[r²SCAN with the gap of HSE06, with independent particles] Bi4Ti3O12 [Aea2]: film's extinction coefficient k at 248 nm = 0.51, film's refractive index n at 248 nm = 3.34
[r²SCAN+U] manganese(II) aluminate (MnAl₂O₄) [No. 62]: energy of formation = -2.93 eV per atom [experiment: MnAl2O4 (cubic, Fd-3m): formation enthalpy -2100.4 kJ/mol (298 K)]
[r2SCAN meta-GGA] Zn2Al2SnAs4Se [I-4m2]: computed band gap = 0.43 eV
[r2SCAN meta-GGA] MgCdZn2As4 [P21]: computed band gap = 0.64 eV
[HSE06 hybrid DFT] trilithium tantalate (Li₃TaO₄) [No. 13]: lattice thermal conductivity in its best direction at 300 K by the Boltzmann equation in HSE06 = 3.09 W/(m K)
[HSE06 hybrid DFT] Rb₃Ba₄AgHf₄Nb₄O₂₄ [No. 215]: computed band gap = 3.83 eV
[r2SCAN meta-GGA] CoAl₃O₆ [No. 146]: energy of formation = -2.79 eV per atom
[r²SCAN+U] Cs7Cu7O12(O2)2 [C2/m]: net moment = 0.00 μB per atom
[r2SCAN meta-GGA] copper manganese arsenide (MnCuAs) [No. 62]: energy of formation = -0.25 eV per atom
[r2SCAN meta-GGA] marcasite-type osmium ditelluride, (010) slab: surface energy = 1.15 J/m²
[Boltzmann equation in r²SCAN] Cs₅GeSb₂As [No. 62], temperature: 300: mean lattice thermal conductivity at 300 K by the Boltzmann equation in r2SCAN = 0.27 W/(m K), lattice thermal conductivity in its worst direction at 300 K by the Boltzmann equation in r2SCAN = 0.21 W/(m K), ratio of the best direction's lattice thermal conductivity to the worst's at 300 K by the Boltzmann equation in r2SCAN = 1.65, mean width of the phonons, as a share of their frequency, in r2SCAN at 300 K = 5.1 %, share of the lattice thermal conductivity that is tunnelling between modes in r2SCAN at 300 K = 43 %
[r2SCAN meta-GGA] hP6-tungsten diboride: density = 11.93 g/cm³, energy above competing phases = -33 meV/atom, cohesive energy = 7.15 eV/atom, states at Fermi level = 0.11 per eV per atom [experiment: WB2 (hexagonal): density 12.75 g/cm³]
[r²SCAN+U] CsTlTi₄V₆O₂₄ [No. 4]: density = 3.63 g/cm³, energy above competing phases = -8 meV/atom
[r²SCAN+rVV10] Y₂ZnAlSiAsO₂ [No. 160]: computed least direct gap = 0.75 eV
[r2SCAN meta-GGA] PbW₂Re₂O₁₂ [No. 69]: net moment = 0.00 μB per atom
[r2SCAN meta-GGA] Mo₄Ga₃Al₁₇ [No. 155]: net moment = 0.00 μB per atom
[r2SCAN meta-GGA] Al2IrO6 [P42/mnm]: largest atomic moment = 0.34 μB, magnetisation = 0.00 T, size of the spin polarisation at Fermi level = 0.00 %, lead of parallel spins over the best other order = -13 meV per magnetic atom
[HSE06+D3] MgSb₂I₂ [No. 166]: computed band gap = 1.54 eV
[HSE06 hybrid DFT] α-plumbic oxide: volume = 13.5 Å³ per atom [experiment: volume 13.49 Å³/atom (diffraction)]
[r²SCAN+rVV10] NbMo₂Tc₃ [No. 164], (011̄4) slab: work function = 4.24 eV
[r²SCAN+rVV10] Cs₂AgTaTe₄ [No. 5]: volume = 40.4 Å³ per atom
[r2SCAN meta-GGA] Hf₄CN₃ [No. 166]: energy of formation = -1.70 eV per atom
[PBEsol, with the gap widened to HSE06's] zinc-blende GeSi [F-43m]: electronic permittivity with the gap widened to HSE06's = 13.2, static permittivity with the gap widened to HSE06's = 13.2
[HSE06 hybrid DFT] GeSb₂Te [No. 160]: computed band gap = 0.30 eV